{"compound": "rhombohedral Cr₂S₃", "system": "temperature: 300", "method": "HSE06 hybrid DFT", "share of the heat-carrying phonons' scattering that is by four-phonon collisions at 300 K by the Boltzmann equation in HSE06 [%]": 3.6, "free path beyond which half of the heat is carried at 300 K by the Boltzmann equation in HSE06 [nm]": 81.5}
{"compound": "In₂Se₃", "space_group": "No. 36", "method": "r2SCAN+rVV10", "volume [Å³/atom]": 26.1, "experimental value": "In2Se3 (R-3m): volume 27.85 Å³/atom (diffraction)"}
{"compound": "AlTb₂", "space_group": "No. 62", "method": "linear response in r2SCAN", "electron-phonon coupling λ": 0.57}
{"compound": "Nb₂SiC", "space_group": "No. 194", "system": "spin-orbit: if heavy", "method": "r2SCAN with the coupling to phonons", "Sommerfeld coefficient γ in r2SCAN, with any correction for spin-orbit coupling [mJ/(mol K²)]": 3.78}